Computed values

Crystal	Space group	System	Theory	Remark	Result	experiment
CaSc2O4	Cmcm	-	DFT-PBEsol	-	bulk modulus 159 GPa	-
rock-salt AlN	-	-1% (110) biaxial strain	r²SCAN+rVV10	-	volume 8.0 Å³ per atom	unstrained AlN (P63mc): volume = 10.43 Å³/atom (diffraction)
Y2ScCu2AgO6	C2, #5	-	DFT-r2SCAN	doubtful	hole mass (harmonic mean over directions) 4.191 m_e	-
niobium gold boride (NbAuB)	P-62m, #189	-	MS1	-	density of states within about 0.2 eV of the Fermi level 0.693 states/eV per atom	-